Computed values

Q: What does HSEsol give for a (0 1 0)-oriented orthorhombic InAlBP3 surface (Imm2) (5.5 Å thick)?
A: The computed band gap is 0.0 eV.

Task: estimate the HSE06 result for a (1 0 0)-oriented tetragonal Pt4Si surface (P4/nmm) (5.9 Å thick).
Answer: computed band gap 0.0 eV

Q: What does HSE06 give for tetragonal YRhPO (P4/nmm)?
A: The computed band gap is 0.0 eV.

Q: What does HSE06 give for a (0 0 1)-oriented monoclinic BaTiO3 surface (P2_1/m) (12.6 Å thick)?
A: The computed band gap is 5.2 eV.
Experimentally, bulk BaTiO3 (perovskite, P4mm) has a band gap of 3.3 eV (approximate).

Q: What does r²SCAN+rVV10 give for a (1 1 0)-oriented monoclinic Co3CuAl4 surface (P2/m) (6.9 Å thick)?
A: The computed band gap is 0.0 eV.

Q: What does HSE06 give for a (1 1 0)-oriented cubic ScZrRuFe surface (F-43m) (11.1 Å thick)?
A: The computed band gap is 0.0 eV.

Q: What does PBEsol give for infinite-layer CaCuO2?
A: The computed band gap is 0.0 eV.
Experiment gives CaCuO2 (P4/mmm) a band gap of 1.5 eV.

Task: estimate the r²SCAN+D3(BJ) result for a two-dimensional structure of monoclinic ZrV2SnSe8 (C2) (layer count 1) (remark: doubtful: the cells may differ in a second way, such as a distortion that only some of them made, so their differences needn't come from the stated change).
Answer: computed band gap 0.0 eV

Q: What does PBEsol give for the (110) surface of CdSn4Te5 (I4/mmm) (9.4 Å film)?
A: The computed band gap is 0.0 eV.

Task: estimate the HSE06 result for a (11-20)-oriented trigonal Ru2BiO6 surface (P-31m) (5.2 Å thick).
Answer: computed band gap 0.0 eV

Q: What does HSE06 give for rhombohedral ZnAl4As4Se (R3m)?
A: The computed band gap is 2.1 eV.

Q: What does r²SCAN+rVV10 give for a (10-11)-oriented rhombohedral SrMg2Cu2Sn2 surface (R-3m) (11.5 Å thick)?
A: The computed band gap is 0.0 eV.

Task: estimate the PBE0-1/3 result for monoclinic CuPS3 (C2/m).
Answer: computed band gap 3.2 eV
When CuPS3 (P42/mnm) is measured, the band gap is 2.2 eV (298 K, UV-vis diffuse reflectance).

Task: estimate the HISS result for the (001) surface of BaPdSn (P213) (7.1 Å film).
Answer: computed band gap 0.0 eV

Q: What does HSE06 give for the (100) surface of Y2Ge3N4O3 (P-421m) (11.7 Å film)?
A: The computed band gap is 3.3 eV.

Q: What does HSE06 give for a (1 1 0)-oriented orthorhombic Zr3GeO surface (Cmcm) (13.4 Å thick)?
A: The computed band gap is 0.0 eV.

Task: estimate the HSEsol+SOC result for a (1 0 0)-oriented tetragonal LuCu2Si2 surface (I4/mmm) (7.7 Å thick).
Answer: computed band gap 0.0 eV
As measured, bulk LuCu2Si2 (I4/mmm) has a band gap of 0 eV (a metal, no gap).

Q: What does HSE06 give for a (1 0 0)-oriented orthorhombic BeHgZnS3 surface (Imm2) (5.6 Å thick)?
A: The computed band gap is 2.4 eV.

Task: estimate the r²SCAN+D3(BJ)-ATM result for hexagonal HfZr2 (P6/mmm).
Answer: computed band gap 0.0 eV
Experiment gives HfZr2 (phase not stated) a band gap of 0 eV (a metal, no gap).

Task: estimate the HSE06 result for the (001) surface of HfNi4P2 (P42/mnm) (5.3 Å film).
Answer: computed band gap 0.0 eV

Q: What does r2SCAN give for a (110)-oriented slab of Ca3Mg2Al (t ≈ 11 Å, outermost Ca atoms replaced with Ba)?
A: The computed band gap is 0.0 eV.

Task: estimate the HISS result for a (1 1 0)-oriented cubic MnNi2Zn surface (Fm-3m) (8.0 Å thick).
Answer: computed band gap 0.0 eV

Task: estimate the HSE06 result for a (11-20)-oriented rhombohedral FeIr2Pd surface (R3m) (4.0 Å thick).
Answer: computed band gap 0.0 eV

Q: What does HISS give for orthorhombic V5Au (Cmmm)?
A: The computed band gap is 0.0 eV.

Task: estimate the HSE06 result for a (10-10) film of FePt2 (about 15 Å thick, with Mn for the outermost Fe).
Answer: computed band gap 0.0 eV

Task: estimate the HISS result for rhombohedral KRb2TiCl6 (R-3).
Answer: computed band gap 4.2 eV

Q: What does HISS give for the (11-20) surface of Li4SrAs2 (R-3m) (8.7 Å film)?
A: The computed band gap is 1.9 eV.

Q: What does LDA give for a two-dimensional structure of rhombohedral TiZrTaSe6 (R3) (2-layer stack)?
A: The computed band gap is 0.0 eV.

Task: estimate the r2SCAN result for trigonal CoCu3Sn6 (P3m1).
Answer: computed band gap 0.0 eV

Task: estimate the vdW-DF-cx result for the (100) surface of SrZnO2 (Pna21) (9.4 Å film).
Answer: computed band gap 2.1 eV
As measured, SrZnO2 (Pnma) has a band gap of 3.95 eV (nanostructure, optical absorption edge).

Task: estimate the HSE06 result for a (1 1 0)-oriented tetragonal La5AgIn4 surface (P4/mmm) (7.8 Å thick).
Answer: computed band gap 0.0 eV

Task: estimate the HSE06 result for a (0001)-oriented slab of Mg4IrCu2 (thickness: approx. 14 Å, indexing: ordered cell, substitution: Cd for outermost Mg).
Answer: computed band gap 0.0 eV